BeAlF5 in Pnma by HSE06 hybrid DFT → calculated band gap 10.65 eV
rhombohedral Ag32Pt(SO4)8Te7 in R3 by r²SCANh → calculated band gap 1.87 eV
orthorhombic Ga2Mo3O12 in Pbcn by HSE06 hybrid DFT → calculated band gap 5.28 eV
monoclinic NaMgCd3InO6 in C2 by HSE06 hybrid DFT → calculated band gap 2.23 eV
kesterite-type Cu2ZnGeS4 by HSE06 with spin-orbit coupling → calculated band gap 1.90 eV; vs expt.: band gap 2.07 eV (300 K, optical transmission)
monoclinic Ag2Te2S in C2/m by HSE06 hybrid DFT → calculated band gap 0.00 eV
trigonal Be2HfZrTe2 in P-3m1 by r²SCAN+rVV10 → calculated band gap 0.00 eV
gamma-LiBO2 by DD-r²SCANH → calculated band gap 11.44 eV; vs expt.: LiBO2 (P21/c): optical gap 7.56 eV (vacuum-UV transmission cutoff)
monoclinic SbAs3Se6 in P2_1/m by HSE06+D3 → calculated band gap 0.93 eV
orthorhombic Ba2CuS3 in Immm by r²SCAN+rVV10 → calculated band gap 0.00 eV
Sr3Sc2Si3O12 in Ia-3d by r2SCAN meta-GGA → calculated band gap 4.30 eV
tetragonal CuAl3PN5 in P-42_1m by DD-RSH-CAM with spin-orbit coupling → calculated band gap 3.76 eV
monoclinic GdSiBO5 in P2_1/c by HSE06 hybrid DFT → calculated band gap 7.09 eV
Ca3HgO2(O2)2 in C2 by r2SCAN meta-GGA → calculated band gap 2.17 eV
triclinic Cd2FeRu(P2O7)2 in P-1 by r²SCAN+D4 → calculated band gap 0.52 eV
Ba15EuNi16O32 in Pm by HSEsol → calculated band gap 1.77 eV
hexagonal ScAlN2 in P6_3mc by HSE06 hybrid DFT → calculated band gap 4.16 eV
NaCaZrTaO6 in P21 by HSE06 hybrid DFT → calculated band gap 5.23 eV
rhombohedral Mg4VO5 in R-3m by HSE06 hybrid DFT → calculated band gap 3.19 eV
rhombohedral InSBr in R3m by HSE06+D3 → calculated band gap 3.07 eV
tetragonal Ag2O(SO4)2 in I4_1md by HSE06 hybrid DFT → calculated band gap 2.06 eV
monoclinic Be4ZrN4 in C2/c by HSE06 hybrid DFT → calculated band gap 2.87 eV
Li3Ti3Ta5Ir8Si8 in Amm2 by an optimally tuned hybrid with spin-orbit coupling → calculated band gap 1.03 eV
rhombohedral PdW4Mo3S14 in R3 by r²SCAN+rVV10 → calculated band gap 0.96 eV
monoclinic K2Zn2HfSeS4 in C2/c by HSE06 hybrid DFT → calculated band gap 1.38 eV
orthorhombic ZrSiSb in Pnma by r2SCAN meta-GGA → calculated band gap 0.00 eV
hexagonal ZnMoN2 in P6_3mc by HSE06 hybrid DFT → calculated band gap 0.79 eV
orthorhombic NaCa14Ru(O2)16 in Imm2 by HSE06 hybrid DFT → calculated band gap 2.71 eV
tetragonal HgInAlS4 in I-4 by HSE06+D3 → calculated band gap 2.81 eV
Sr9Bi2Te6 in P21/c by HSE06 hybrid DFT → calculated band gap 1.55 eV
trigonal GaCH3Te in P3m1 by r²SCAN+rVV10 → calculated band gap 2.57 eV
cubic NaCu6O8 in Fm-3m by r²SCAN+U → calculated band gap 0.00 eV